Q: What does PET-OMat-S (machine-learned potential) give for tetragonal CoNi₅PdPt in P4/mmm, no. 123?
A: The formation energy is 0.00 eV atom⁻¹.

Q: What does LDA give for orthorhombic carbon diselenide in Pbcn, no. 60?
A: The formation energy is 0.88 eV atom⁻¹.

Task: estimate the HSE06 result for monoclinic CrPt₅ in Pm, no. 6 (remark: doubtful: this method may have relaxed the cell to another structure than the given one).
Answer: formation energy -0.21 eV atom⁻¹

Task: estimate the GAM result for cubic CdGa₇ in Fm3̄m, no. 225.
Answer: formation energy -0.18 eV atom⁻¹

Q: What does rVV10 give for triclinic C₁₀H₁₈Br₂Sb₄Te₂Sn in P1̄, no. 2?
A: The formation energy is 0.14 eV atom⁻¹.

Task: estimate the r²SCAN result for hexagonal Al₆MnSn₂ in P6̄2m, no. 189.
Answer: formation energy 0.07 eV atom⁻¹

Task: estimate the PET-OMat-S (machine-learned potential) result for triclinic Cu₄PbZn in P1̄, no. 2.
Answer: formation energy 0.12 eV atom⁻¹

Q: What does r²SCAN+D3(BJ) give for orthorhombic C₂H₆Cl₅TaS in Cmc2₁, no. 36?
A: The formation energy is -0.81 eV atom⁻¹.

Q: What does r²SCAN give for SrAu5Zn in I-4m2?
A: The formation energy is -0.45 eV atom⁻¹.

Task: estimate the SCAN result for cubic AgCl₆FrKLa in F4̄3m, no. 216.
Answer: formation energy -2.10 eV atom⁻¹

Task: estimate the revTPSS result for Hf4Se3S in C2 (remark: doubtful: it includes the strain energy of another functional's geometry).
Answer: formation energy -1.33 eV atom⁻¹

Q: What does r²SCAN give for tetragonal ReV₄ in I4/m, no. 87?
A: The formation energy is -0.25 eV atom⁻¹.

Q: What does rSCAN give for Ca4AgSnN2 in Amm2 (remark: doubtful: it includes the strain energy of another functional's geometry)?
A: The formation energy is -0.80 eV atom⁻¹.

Task: estimate the BEEF-vdW result for Cu2HgGeSe3Te in Ama2 (remark: doubtful: it includes the strain energy of another functional's geometry).
Answer: formation energy -0.15 eV atom⁻¹

In the lab, AgTi (P4/nmm) shows a formation enthalpy of -3.199 kJ/mol (powder, direct synthesis calorimetry).
Task: estimate the r²SCAN result for B11 AgTi.
Answer: formation energy -0.06 eV atom⁻¹

Q: What does WC give for tetragonal FeMnNiPt in P4mm, no. 99 (remark: not the ground state; doubtful: it includes the strain energy of another functional's geometry)?
A: The formation energy is -0.04 eV atom⁻¹.